{"compound": "perovskite TlMnF3", "system": "ε_[001] = +1.5%, uniaxial", "method": "r²SCANh", "calculated band gap [eV]": 3.85}
{"compound": "SrVSb2", "space_group": "I4/mmm", "system": "cell parameters taken from SrVBi2", "method": "optB88-vdW", "remark": "doubtful", "spin polarisation near the Fermi level [%]": 34.76}
{"compound": "ordered NiPtGe0.5Si1.5", "space_group": "Pm", "system": "ε_[010] = -1.6%, uniaxial", "method": "MACE-MPA-0 (machine-learned potential)", "E_strained − E_unstrained [meV atom⁻¹]": 1.036, "uniaxial stress σ (positive in tension) [GPa]": -1.453}
{"compound": "ordered MgGe0.5Si0.5N2", "space_group": "P21", "system": "(010) plane strained biaxially by +0.5%", "method": "PBE+D3", "average electron effective mass [m_e]": 0.30}
{"compound": "PbSi3C2Ge2", "space_group": "Cmm2", "method": "DFT (PBE)", "density of states within about 0.2 eV of the Fermi energy [states/eV per atom]": 0.324}
{"compound": "CuAu-ordered Ga0.5Al0.5As", "system": "under biaxial strain of +2% in the (001) plane, other dimensions fixed", "method": "GFN1-xTB (tight binding)", "min. optical phonon freq. at Γ (imag. as negative) [cm^-1]": 65.03}
{"compound": "L12 Ag3Au", "space_group": "Pm-3m", "method": "revPBE", "formation energy from the elements [eV atom⁻¹]": -0.05}
{"compound": "Cu2O", "space_group": "Pn-3m", "system": "uniaxially strained by +3% along [111], zero transverse strain", "measured": "unstrained Cu2O (Pn-3m): band gap = 2.0 eV (bulk)", "method": "PBEsol+D3", "calculated Eg (direct) [eV]": 0.461}
{"compound": "BaCo2CN", "space_group": "Fmmm", "system": "(001) plane strained biaxially by +1.5%", "method": "DFT (PBEsol)", "distance from barium to the furthest atom in its first coordination sphere [Å]": 3.289, "perpendicular strain ε⊥ along the (001) normal [%]": -1.077}
{"compound": "Zr4Nb2CN5", "space_group": "Pm", "system": "(100) plane strained biaxially by -1%", "method": "DFT (PBEsol)", "atomic volume [Å³/atom]": 11.3}
{"compound": "Ta3N5", "space_group": "Cmcm", "system": "(001) plane strained biaxially by -2.4%", "method": "DFT (PBE)", "harmonic mean of the directional hole effective masses [m_e]": 0.530, "E_strained − E_unstrained [meV atom⁻¹]": 23.86, "direction-averaged in-plane stress σip (positive for tension) [GPa]": -12.31}
{"compound": "MnSi2", "space_group": "I4/mmm", "method": "revPBE", "density of states within about 0.2 eV of the Fermi energy [states/eV per atom]": 0.278, "mean Fermi speed [10⁵ m/s]": 4.212, "spin polarisation near the Fermi level [%]": 72.95, "maximum site-projected spin moment [Bohr magnetons]": 1.023}
{"compound": "CaGa2P2", "space_group": "P63/mmc", "method": "DFT (PBE)", "bulk elastic modulus [GPa]": 63}
{"compound": "SnTeSe", "system": "isolated sheet", "method": "r2SCAN meta-GGA", "calculated band gap [eV]": 0.00}
{"compound": "ordered Zn0.5Hg0.5S", "space_group": "P-4m2", "method": "DFT (PBEsol)", "min. optical phonon freq. at Γ (imag. as negative) [cm^-1]": 39.90}
{"compound": "In3GaP4", "space_group": "P-43m", "system": "-1% biaxial strain in the (001) plane", "measured": "In0.75Ga0.25P (P63mc): band gap = 1.6 eV (nanostructure, 10 K, photoluminescence assigned to band-to-band emission)", "method": "PW91", "calculated band gap [eV]": 0.85}
{"compound": "Fe2O3", "space_group": "R-3c", "system": "(0001) plane strained biaxially by -1%", "measured": "unstrained Fe2O3 (α, corundum, R-3c): ordered moment = 5 μB (for Fe, approximate, neutron diffraction)", "method": "revPBE", "density of states within about 0.2 eV of the Fermi energy [states/eV per atom]": 0.792, "spin polarisation near the Fermi level [%]": -98.78, "maximum site-projected spin moment [Bohr magnetons]": 0.868}
{"compound": "fct FePt", "system": "(001) plane strained biaxially by -0.8%", "measured": "FePt (P4/mmm): ordered moment = 2.8 μB (for Fe, by neutron diffraction, on a bulk sample)", "method": "r2SCAN meta-GGA", "density of states within about 0.2 eV of the Fermi energy [states/eV per atom]": 0.592, "mean Fermi speed [10⁵ m/s]": 5.613, "spin polarisation near the Fermi level [%]": -51.40, "maximum site-projected spin moment [Bohr magnetons]": 3.218, "E_strained − E_unstrained [meV atom⁻¹]": 1.922, "direction-averaged in-plane stress σip (positive for tension) [GPa]": -2.898}
{"compound": "Pd2Si", "space_group": "P63/mmc", "method": "SevenNet-0 (machine-learned potential)", "remark": "without LO-TO splitting", "highest Γ-point phonon frequency [cm^-1]": 264}
{"compound": "Zn3SeTe2", "space_group": "I-4m2", "system": "ε_[001] = -1.2%, uniaxial", "method": "DFT (PBEsol)", "average electron effective mass [m_e]": 0.09}
{"compound": "PHF2", "space_group": "P212121", "method": "rev-vdW-DF2", "calculated band gap [eV]": 3.34}
{"compound": "In5AlSb6", "space_group": "P-4m2", "system": "under 6 GPa", "method": "DFT-LDA", "harmonic mean of the directional hole effective masses [m_e]": 0.059}
{"compound": "rock-salt PbSe", "space_group": "Fm-3m", "system": "+1% uniaxial strain along [110]", "measured": "unstrained PbSe (Fm-3m): volume = 28.71 Å³/atom (diffraction)", "method": "GFN1-xTB (tight binding)", "atomic volume [Å³/atom]": 26.1}
{"compound": "ZrPtSe2Te2", "system": "isolated sheet", "method": "DFT (PBEsol)", "remark": "doubtful", "work function φ [eV]": 4.49}
{"compound": "ordered NbWS0.5Se3.5", "space_group": "P3m1", "method": "HSE06 hybrid DFT", "calculated band gap [eV]": 0.00}
{"compound": "ordered In0.5GaAl0.5O3", "space_group": "Cm", "method": "DFT (PBEsol)", "unit-cell edge length a [Å]": 12.42, "lattice constant b [Å]": 3.095, "unit-cell parameter c [Å]": 5.919, "ρ_calc [g cm⁻³]": 5.658, "⟨dNN⟩ [Å]": 1.880, "angle β between the conventional lattice vectors a and c [°]": 103.3}
{"compound": "SrCdOsO4", "space_group": "I4mm", "method": "DFT (PBEsol)", "ρ_calc [g cm⁻³]": 8.190, "⟨dNN⟩ [Å]": 2.066, "unit-cell edge length a [Å]": 3.790, "unit-cell parameter c [Å]": 12.82, "average Cd-site bond length (first coordination sphere) [Å]": 2.225}
{"compound": "RbMgBO3", "space_group": "P63/mmc", "method": "DFT-LDA", "average electron effective mass [m_e]": 0.41}
{"compound": "YAlB2N4", "space_group": "R3m", "method": "DFT (PBEsol)", "atomic volume [Å³/atom]": 9.5}
{"compound": "BaPbSn2O6", "space_group": "Amm2", "system": "under biaxial strain of -4.5% in the (100) plane, other dimensions fixed", "method": "HSE06@PBE", "calculated Eg (direct) [eV]": 4.689}
{"compound": "ScCu3In2O6", "space_group": "C2/m", "system": "(001) plane strained biaxially by -0.8%", "method": "WC", "average electron effective mass [m_e]": 0.58}
{"compound": "KHAs2O6", "space_group": "P21/c", "system": "+3.6% biaxial strain in the (100) plane, other dimensions held", "method": "PET-OMat-S (machine-learned potential)", "E_strained − E_unstrained [meV atom⁻¹]": 8.670, "direction-averaged in-plane stress σip (positive for tension) [GPa]": 1.857}